At the r2SCAN level, Sr4SbBr5 (#12) shows a mean atomic volume of 38.7 A^3/atom.

According to r2SCAN, TaV2Mn3 (P4/mmm) has a mean atomic volume of 12.5 A^3/atom.

At the MACE-MPA-0+D3(BJ) (machine-learned potential) level, Al2BaB2O7 (#155) shows a mean atomic volume of 15.1 A^3/atom.

At the PBEsol level, PdNb5Ti2 (#139) shows a mean atomic volume of 16.6 A^3/atom.

At the PET-MAD-S 1.6 (machine-learned potential) level, AlB2-type yttrium disilicide shows a mean atomic volume of 19.2 A^3/atom. In experiments on it, the volume is 17.71 Å³/atom (diffraction).

According to rev-vdW-DF2, PtSSe (#164) has a mean atomic volume of 19.5 A^3/atom.

At the HSE06 level, melilite-type CuBa2Ge2O7 shows a mean atomic volume of 16.4 A^3/atom.

According to r2SCAN, ScNbP (Pnma) has a mean atomic volume of 17.1 A^3/atom.